First-principles data

[LDA+U] Cd3Zn3Se5Te (P3m1, No. 156), +1.6% biaxial strain in the (0001) plane: volume = 26 Å3/atom
[r2SCAN] MoAgCl6 (R-3, No. 148): a = 6.204 angstrom, c-axis length = 17.13 angstrom, D_calc = 3.634 g/cc, mean nearest-neighbour (NN) spacing = 2.386 angstrom, minimum first-shell distance around Cl = 2.342 angstrom, distance from Cl to its farthest first-shell neighbor = 2.342 angstrom
[SevenNet-0 (machine-learned potential)] Hg3Mn3Se2Te4 (P3m1, No. 156): bulk modulus B_0 = 38 GPa
[PBEsol] Cs2Rh2NiS4 (Cmme, No. 67), -1.6% biaxial strain in the (001) plane: strain energy E_s = 2.429 meV/atom, avg. in-plane stress (+ = tension) = -1.007 GPa
[PBEsol] RbAmO2F2 (R-3m, No. 166) (remark: doubtful): near-Fermi-level density of states (DOS, window half-width ≈ 0.2 eV) = 0.938 states/eV per atom, spin polarization near E_F = 100 %
[HSE06+D3] C10H8N2 (P2_1/c, No. 14), +1% uniaxial strain along [001]: volume = 11 Å3/atom; vs lab value: unstrained C10H8N2 (P21/c): volume = 10.67 Å³/atom (100 K, diffraction)
[GW (G₀W₀@r2SCAN)] W3MoO12 (I4mm), -1.2% uniaxial strain along [100]: computed band gap = 1.1 eV
[PBEsol+DMFT] Sc2TiO (P6_3/mmc, No. 194), +2% biaxial strain in the (0001) plane: computed band gap = 0.0 eV